crystal & symmetry & system & theory & IP [eV] & measured \\
\hline
Sc18Mo2PoO36 & P-3 & (0001) surface & r2SCAN & 6.89 & - \\
NaGeTaO5(110) & C2/c & - & r2SCAN & 6.99 & - \\
GdTaO4 & P2/c & (010) surface & r2SCAN & 7.64 & - \\
stronalsite (Na2SrAl4Si4O16) & - & (100) surface & r2SCAN & 6.77 & - \\
Cs2Sn2O3(100) & Pnma & - & r²SCAN+rVV10 & 3.59 & - \\
Ca2MgGe2O7 & P-421m & (101) surface & r2SCAN & 6.07 & - \\
zinc-blende ZnS & F-43m & (110) surface & r2SCAN & 6.31 & ionisation energy = 7.5 eV ((110) face, photoemission) \\
Sr4Sn3O10(001) & I4/mmm & - & r2SCAN & 4.70 & - \\
Sr2CdO3 & Cmcm & (001) surface & r2SCAN & 4.15 & - \\
Ag2HfTe3(20-1) & C2/m & - & r²SCAN+rVV10 & 5.11 & - \\
BiNiO(AsO4) & P-1 & (100) surface & r²SCAN+U+rVV10 & 5.89 & - \\
wurtzite-derived Mg2PN3(100) & - & - & r2SCAN & 3.76 & - \\